First-principles data

Calculations on KCo2As2 in I4/mmm with PBEsol yield a V/N of 18.7 Å³/atom.
Calculations on HfSiP2I2 in Pm (pressure: 0.5 GPa) with LDA yield an electronic density of states near the Fermi level (within about 0.2 eV) of 0.148 states/eV per atom.
Calculations on TiGa in P4/nmm (with the lattice vectors of TiAl) with r2SCAN yield an electronic density of states near the Fermi level (within about 0.2 eV) of 0.893 states/eV per atom and a mean magnitude of the group velocity on the Fermi surface of 2.689 10⁵ m/s.
Calculations on lanthanum monoselenide (LaSe) in Fm-3m (with the lattice vectors of LaS) with CHGNet 0.3.0 (machine-learned potential) (remark: without LO-TO splitting) yield a highest optical phonon frequency at Γ of 158 cm^-1.
Calculations on CrPAs in C2/m (+3% shear strain between [010] and [001]) with PBEsol yield an average nearest-neighbour interatomic distance of 2.341 angstrom, a shortest As–neighbor distance in the first coordination shell of 2.442 angstrom and a first-shell As bond distance (max.) of 2.800 angstrom.
With PBEsol, we obtain for a nanosheet of ordered MoTe1.5S0.5 (both in-plane lattice constants changed by +4.8%) a min. optical phonon freq. at Γ (imag. as negative) of 78.93 cm^-1.
Calculations on yttrium chloride (YCl3) in P6_3/m (pressure: 1 GPa) with PBEsol (remark: doubtful) yield a hole conductivity effective mass (directional harmonic mean) of 1.112 m_e.
Calculations on EuSrVO4 in I4mm with PET-OMat-S (machine-learned potential) yield a V/N of 13.6 Å³/atom.
With rSCAN, we obtain for NiMo in P4/mmm (with the lattice vectors of NiCu) an electronic density of states near the Fermi level (within about 0.2 eV) of 0.839 states/eV per atom, a mean magnitude of the group velocity on the Fermi surface of 4.921 10⁵ m/s and a largest on-site spin moment of 0.000 Bohr magnetons.
With PET-MAD-S 1.6 (machine-learned potential), we obtain for CdPbS2 in P4/mmm (pressure: 2 GPa) a min. optical phonon freq. at Γ (imag. as negative) of 38.81 cm^-1.
Calculations on copper chromium disulfide (CuCrS2) in R3m (+3% (0001) biaxial strain, out-of-plane dimension fixed) with PBEsol (remark: without LO-TO splitting) yield a highest optical phonon frequency at Γ of 376 cm^-1.
In the lab, unstrained SiO2 (P6222) shows a volume of 13.23 Å³/atom (diffraction). Calculations on SiO2 in P6222 (-2.4% uniaxial strain along [1-100]) with SevenNet-0 (machine-learned potential) yield a V/N of 13.9 Å³/atom.